Computed values

When Br2 Cr2 O1 S1 (Pmm2) is calculated with DFT (PBE) (remark: doubtful: it includes the strain energy of another functional's geometry), the enthalpy of formation is -1.07 eV per atom.
When As5 Ga8 P3 (P2) is calculated with DFT (r2SCAN), the atomic volume is 21.8 Å3/atom.
We ran PET-OMat-S (machine-learned potential) on C1 Mo2 N2 Ta1 (Cm) (biaxially strained by +1.6% in the (100) plane, cell otherwise fixed) and found that its energy difference ΔE with respect to the unstrained lattice is 13.00 meV per atom and its mean in-plane stress σ_∥ (positive = tensile) is 11.90 GPa.
We ran DFT (PBEsol) on Ca2 In1 (Pnma) and found that its lattice parameter a is 7.084 angstrom, its lattice parameter b is 5.311 angstrom, its unit-cell parameter c is 9.828 angstrom, its density is 3.502 g cm⁻³, its mean nearest-neighbor separation is 3.243 angstrom and its shortest Ca nearest-neighbour distance is 3.192 angstrom. Measurements on it find a = 7.275, b = 5.371, c = 9.99 Å (diffraction, on the paper's own axes).
When Ba2 Nb1 O6 Ru1 (P4/mmm) (under biaxial strain of -1.5% in the (110) plane) is calculated with vdW-DF2, the net magnetic moment μ is 0.11 μB per atom.
When Cu1 O6 Sr2 Te1 (Fm-3m) is calculated with DFT (PBE), the compression modulus is 119 GPa.
When C4 Si3 Zr1 (Pmm2) is calculated with rev-vdW-DF2, the electronic density of states near the Fermi level (within about 0.2 eV) is 0.168 states/eV per atom.
When brannerite CdV2O6 is calculated with DFT (r2SCAN) (remark: doubtful: it includes the strain energy of another functional's geometry), the enthalpy of formation is -2.29 eV per atom.
We ran DFT (LDA) on Ge1 Hf1 O4 (P-4m2) (remark: doubtful) and found that its directional harmonic mean hole mass ⟨1/m_h*⟩⁻¹ is 1.657 m0.
When Hf2 O8 Ta1 Zr1 (Amm2) is calculated with MACE-MPA-0 (machine-learned potential), the enthalpy of formation is -3.39 eV per atom.
When Mo1 O5 W1 (I4mm) is calculated with PET-OMat-S (machine-learned potential) (remark: without LO-TO splitting), the highest Γ-point phonon frequency is 926 1/cm.
When Nb3Au (Pm-3n) is calculated with DFT (LDA), the electronic density of states near the Fermi level (within about 0.2 eV) is 1.488 states/eV per atom.